Calculated properties

SrZnO2 [Pnma] by DD-r2SCANH → calculated band gap 4.75 eV [experiment: SrZnO2 (Pnma): band gap 3.95 eV (nanostructure, optical absorption edge)]
Ca2LaYGa4Si2Ge2 [C2/m] by DFT (r2SCAN) → formation enthalpy -0.64 eV/atom
La2OSe2 [Cmc21], (100) surface, 4.2 Å film by DFT (r2SCAN) → ionisation energy 6.01 eV
Mo$_{2}$NbS$_{10}$W$_{2}$ [Cm], two-dimensional (2D) nanosheet, 2-layer slab by r2SCAN+D3(BJ) → N(E) within ~0.2 eV of E$_{F}$ 0.238 states/eV per atom
TaIrSi [Pnma], (110) surface, 6.5 Å film by DFT (r2SCAN) → workfunction 4.53 eV
In2Al3P3As2 [Imm2], (010) surface, 8.1 Å film by DFT (r2SCAN) → E$_{surf}$ 0.82 J m⁻²
AsCNbTi [P6$_{3}$mc] by DFT-LDA → N(E) within ~0.4 eV of E$_{F}$ 0.316 states/eV per atom
AgAs$_{2}$AuBa$_{2}$ [P-6m2], neutral gold vacancy defect (VAu), 24 atoms per supercell, pure elements as reference by r2SCAN-L (remark: doubtful: it includes the strain energy of another functional's geometry) → E$_{f}$ 0.79 eV
BiLa$_{2}$SbSc$_{2}$ [I4mm] by PET-OMat-S (machine-learned potential) → G$_{Hill}$ 25.57 GPa, Hill Young's modulus E$_{H}$ 66.92 GPa, C$_{11}$ 82.12 GPa, C$_{12}$ 52.03 GPa, C$_{13}$ 40.71 GPa, C$_{33}$ 93.19 GPa
BSb$_{2}$Ti$_{6}$ [P-62m] by PET-OMat-S (machine-learned potential) → C$_{44}$ 82.16 GPa, Poisson's ratio from the Hill-averaged bulk and shear moduli 0.262, polycrystalline longitudinal elastic wave velocity v$_{l}$ 5.962 km/s, transverse wave speed c$_{T}$ in a polycrystalline solid 3.386 km/s, Debye characteristic temperature from elastic data 437.3 K
Ta4Mo2RuCo [R-3m], Ti substituting for Mo, 1 in 8 by DFT (r2SCAN) → N(E) within ~0.4 eV of E$_{F}$ 0.463 states/eV per atom, degree of spin polarisation around E$_{F}$ 11.73 %, M$_{tot}$ per cell 7.063 μB, largest local spin magnetic moment μ$_{spin}$ 1.586 μB
Hf$_{3}$Se$_{2}$ [I4/mmm] by r2SCAN+rVV10 → calculated band gap 0.00 eV
CdI$_{6}$Sn$_{2}$ [C2/m], neutral iodine vacancy defect (VI) (next to 2 Cd and 1 Sn), 27 atoms per supercell, pure elements as reference by HSE06+D3(BJ) (remark: doubtful: it includes the strain energy of another functional's geometry) → E$_{f}$ 3.57 eV
Ir$_{7}$SbSi$_{10}$ [Pm], dopant pair: middle by SCAN+rVV10 (remark: doubtful: it includes the strain energy of another functional's geometry) → pair interaction energy (negative = attractive) -0.621 eV
Ga$_{3}$Sc$_{5}$ [C2/m], yttrium atom occupying a scandium lattice site (YSc) (site 3 of 4), sublattice concentration 1/20 by hybrid DFT (HSE06) → substitutional energy 0.00 eV
Sc2Rh4Ag2B [I4/mmm] by DFT (r2SCAN) → bulk modulus K 170 GPa